- orthorhombic BiBr2F [No. 71]: an optimally tuned hybrid with spin-orbit coupling calculated band gap Eg 3.40 eV
- rhombohedral Sc2Cu17 [No. 166]: r2SCAN meta-GGA (remark: −1.92 eV on another face) F adsorption energy (r2SCAN) -2.638 eV
- triclinic Ga7Sn8MoF40 [No. 2]: r2SCAN meta-GGA incompressibility 25 GPa
- (2 1 1) cubic Eu3InO surface [No. 221]: r2SCAN meta-GGA electron work function 2.56 eV
- rhombohedral tetraaluminium tricarbide: G0W0 with the Wannier-Mott model (from r2SCAN) (remark: estimated for the indirect exciton, with the direct one at 3.06 eV, and with the binding by the Wannier-Mott model) calculated optical band gap (G0W0-BSE) 2.34 eV [measured: band gap = 2.3 eV (single crystal, optical absorption)]
- orthorhombic CdSiAsP [No. 24]: G0W0@r2SCAN calculated direct–fundamental quasiparticle gap difference (G₀W₀, electron–hole interaction neglected) 0.00 eV
- xifengite (Fe5Si3): r2SCAN meta-GGA max. atomic moment 2.46 Bohr magnetons, magnetization 0.00 T, magnitude of the spin polarization at the Fermi level 0.00 %, E(lowest non-FM order) − E(FM) -11 meV per magnetic atom [measured: ordered moment = 1.55 μB (Mn5Si3 type, for Fe, other of two inequivalent Fe sites), saturation magnetisation = 0.75 T]
- ScHfRh2 [Fm-3m]: r2SCAN meta-GGA theoretical density 10.54 g/cm³, cohesive energy of the solid 6.31 eV per atom, density of states at the Fermi energy 0.782 per eV per atom
- Bi2In2Se5 [P3m1]: r2SCAN+rVV10 average volume per atom 29.4 A^3/atom
- orthorhombic Ga16Mo7O42(SO6) [No. 69], start: r²SCAN: GW (G0W0@r2SCAN) calculated band gap Eg 2.22 eV
- RhIr4 [I4/m]: r2SCAN meta-GGA elastic shear modulus 224 GPa, Young's modulus E 556 GPa
- Cu2HgSiS4 [I-42m]: r2SCAN+rVV10 calculated band gap Eg 0.72 eV